beta-NaN₃, +2% uniaxial strain along [0001] | DFT-LDA | harmonic average of the effective mass of holes over crystal directions: 2.022 m_e | strain energy per atom: 1.530 meV/atom | longitudinal stress in uniaxial tension (+) or compression (−): 1.939 GPa
LiYS2 (space group R-3m) | DFT-LDA | harmonic average of the effective mass of holes over crystal directions: 0.827 m_e
zinc blende Si₀.₅Ge₀.₅, -1% biaxial strain in the (001) plane | WC | harmonic average of the effective mass of holes over crystal directions: 0.148 m_e
hexagonal Li₃Sb | GLLB-SC | harmonic average of the effective mass of holes over crystal directions: 0.488 m_e
InP | PBE+D3(BJ) | harmonic average of the effective mass of holes over crystal directions: 0.120 m_e; vs measured: hole mass 0.6 m_e (zincblende)
rock salt BaSe (space group No. 225), at 3 GPa | GLLB-SC | harmonic average of the effective mass of holes over crystal directions: 0.507 m_e
cubic diamond (C), +1.6% uniaxial strain along [001] | PBE+D2 | harmonic average of the effective mass of holes over crystal directions: 0.342 m_e | strain energy per atom: 4.642 meV/atom | longitudinal stress in uniaxial tension (+) or compression (−): 16.55 GPa; vs measured: unstrained C (diamond, Fd-3m): hole mass 1.1 m_e (300 K)
ordered Al₀.₅Ga₀.₅N (space group No. 166) | WC (remark: doubtful) | harmonic average of the effective mass of holes over crystal directions: 0.859 m_e
w-BN | WC | harmonic average of the effective mass of holes over crystal directions: 0.700 m_e
BaPbW₂O₈ (space group No. 82) | rSCAN | harmonic average of the effective mass of holes over crystal directions: 2.821 m_e | ΔH_mix relative to PbWO₄ (I41/a) and BaWO₄ (I41/a): 8.587 meV/atom
zinc blende BeS (space group No. 216), at 3 GPa | DFT (PBEsol) | harmonic average of the effective mass of holes over crystal directions: 0.446 m_e | VRH shear modulus G: 68.44 GPa | modulus of elasticity (Hill average): 169.7 GPa | elastic stiffness coefficient c11: 172.8 GPa | elastic stiffness coefficient c12: 76.74 GPa
zinc-blende BP (space group F-43m), -4.5% biaxial strain in the (111) plane | WC | harmonic average of the effective mass of holes over crystal directions: 0.285 m_e
ordered Sc₀.₅Al₀.₅N (space group No. 115) | DFT (PBEsol) | harmonic average of the effective mass of holes over crystal directions: 1.862 m_e
SnO2 (space group I-42d) | DFT (PBEsol) (remark: doubtful) | harmonic average of the effective mass of holes over crystal directions: 1.945 m_e
defect chalcopyrite ZnGa₂S₄ | DFT (PBEsol) | harmonic average of the effective mass of holes over crystal directions: 0.435 m_e | VRH shear modulus G: 30.57 GPa | modulus of elasticity (Hill average): 75.72 GPa | elastic stiffness coefficient c11: 70.93 GPa | elastic stiffness coefficient c12: 33.73 GPa
BaAlGeH (space group P3m1), +2% biaxial strain in the (0001) plane, other dimensions held | LDA (VWN) (remark: doubtful) | harmonic average of the effective mass of holes over crystal directions: 0.534 m_e
GaSb, at 2 GPa | DFT (PBEsol) (remark: doubtful: the gap is so narrow that the bands may be inverted) | harmonic average of the effective mass of holes over crystal directions: 0.042 m_e; vs measured: GaSb (F-43m) at ambient pressure: hole mass 0.06 m_e (smallest effective mass)
zinc-blende GaP (space group F-43m), on the lattice of AlP | DFT (PBE) | harmonic average of the effective mass of holes over crystal directions: 0.193 m_e; vs measured: unstrained GaP (F-43m): hole mass 0.6 m_e (single value)
3R-CuRhO₂ | DFT (PBEsol) (remark: doubtful) | harmonic average of the effective mass of holes over crystal directions: 1.996 m_e
B1 CaSe | DFT-LDA | harmonic average of the effective mass of holes over crystal directions: 0.370 m_e
Be₃HgS₄ (space group No. 215) | DFT (PBEsol) | harmonic average of the effective mass of holes over crystal directions: 0.541 m_e | VRH shear modulus G: 39.88 GPa | modulus of elasticity (Hill average): 103.6 GPa | frequency of the highest optical mode at Γ in the computed cell: 554.8 cm^-1 | ΔH_mix relative to HgS (F-43m) and BeS (F-43m): 99.54 meV/atom | ν (Hill average): 0.299
wurtzite ZnS (space group No. 186), at 7.5 GPa | PBE+D3 | harmonic average of the effective mass of holes over crystal directions: 0.451 m_e; vs measured: ZnS (P63mc) at ambient pressure: hole mass 1.4 m_e (along c, top)
tetragonal GeS₂ (space group No. 122) | DFT (PBE) (remark: doubtful) | harmonic average of the effective mass of holes over crystal directions: 0.655 m_e
wurtzite AlN (space group P63mc) | PBEsol+D3(BJ) | harmonic average of the effective mass of holes over crystal directions: 0.677 m_e
RbICl₂ (space group No. 166), on the lattice of CsICl2 | r2SCAN meta-GGA | harmonic average of the effective mass of holes over crystal directions: 1.522 m_e
cubic BaCl₂ (space group No. 225) | DFT (PBE) | harmonic average of the effective mass of holes over crystal directions: 1.270 m_e
CaCdC2O6 (space group R-3) | DFT (PBE) | harmonic average of the effective mass of holes over crystal directions: 2.163 m_e
Sr2ZnN2 (space group I4/mmm), on the lattice of Ca2ZnN2 | DFT (PBEsol) | harmonic average of the effective mass of holes over crystal directions: 0.572 m_e
ordered Ga₀.₇₅Al₀.₂₅P (space group No. 215) | GLLB-SC | harmonic average of the effective mass of holes over crystal directions: 0.279 m_e
InAl₂N₃ (space group No. 156) | LDA (VWN) (remark: doubtful) | harmonic average of the effective mass of holes over crystal directions: 0.558 m_e
LiF, +1% uniaxial strain along [001] | DFT (PBE) (remark: doubtful) | harmonic average of the effective mass of holes over crystal directions: 2.352 m_e
YCuO2 (space group R-3m), on the lattice of LaCuO2 | PBE+U (remark: doubtful) | harmonic average of the effective mass of holes over crystal directions: 2.551 m_e